DFT results

formula	space group	system	theory	remark	volume [Å³ per atom]	lab value
Fr9Bi2Sb	Immm	-0.75% biaxial strain in the (010) plane	r2SCAN	-	54.2	-
InSe	Pnnm	-	LDA	-	24.9	-
BaZn2Si2O7	Cmcm	-	rigid-ion Morse (force field)	doubtful: it relaxed to a cell whose proportions differ from the given one's by over 8%	13.5	BaZn2Si2O7 (Cmc21): volume 13.93 Å³/atom (diffraction)
zinc aluminate spinel	Fd-3m, cubic	under uniaxial strain of +1% in the [110] direction	rigid-ion Morse (force field)	-	9.4	unstrained ZnAl2O4 (Fd-3m): volume 9.46 Å³/atom (diffraction)
PbPtU	P-62m, hexagonal	-	PET-OMat-S (machine-learned potential)	-	23.4	-
stannite-type copper cadmium tin selenide	-	under uniaxial strain of -3% in the [100] direction	LDA	-	23.3	unstrained Cu2CdSnSe4 (I-42m): volume 24.26 Å³/atom (diffraction)
GaTaZrC	P3m1, trigonal	-	PBEsol	-	15.1	-
ordered Zr0.75Ti0.25Se	Fdd2, orthorhombic	-	PBEsol	-	18.6	-
TiSe2 (titanium diselenide)	R-3m, rhombohedral	pressurized to 2 GPa	r²SCAN+D3(BJ)	-	22.6	TiSe2 (P-3m1) at ambient pressure: volume 21.60 Å³/atom (diffraction)
Tl2Li2SiS6	Cc, monoclinic	-	HSE06	-	23.0	-
Nb (niobium metal)	Pm-3n, cubic	-	r2SCAN	-	18.5	Nb (Im-3m): volume 18.56 Å³/atom (diffraction)
ordered Mg0.5Zn0.5S	P3m1, trigonal	-	LDA	-	20.7	-
USi3 (uranium trisilicide)	Pm-3m, cubic	biaxially strained by +1% in the (001) plane	r2SCAN	-	16.3	unstrained USi3 (Pm-3m): volume 16.36 Å³/atom (diffraction)
In2Ag6Ni3	C2/m, monoclinic	-	PBEsol	-	15.5	-
Sn2AgNi3Sb	Cm, monoclinic	biaxially strained by +3% in the (100) plane	PBEsol	-	17.2	-
Li6LaSc	P4/mmm	-	PET-OMAD-S (machine-learned potential)	doubtful: it relaxed to a cell whose proportions differ from the given one's by over 8%	23.0	-
Hf4Zr4Mo3WIr4	P-43m	+3% biaxial strain in the (001) plane	r2SCAN	-	18.4	-
Ga2Cd	I4/mmm, tetragonal	-	PET-OMat-S (machine-learned potential)	-	20.6	-
PbGe5	P21/m, monoclinic	-	MACE-MPA-0 (machine-learned potential)	-	26.0	-
ordered Ca0.5Ba0.5InCl3	R3, rhombohedral	-	PET-OMAD-S (machine-learned potential)	-	32.7	-
BiTiPbNaO6	F-43m, cubic	-	HSE06	-	12.8	-
Zr5HfS6	P-62m, hexagonal	-	r²SCAN+D3(BJ)	-	19.5	-
CuCo5	P2/m, monoclinic	-	PET-OMat-S (machine-learned potential)	-	11.0	-
Al4NP2As	Pmm2, orthorhombic	-	AM05	-	17.8	-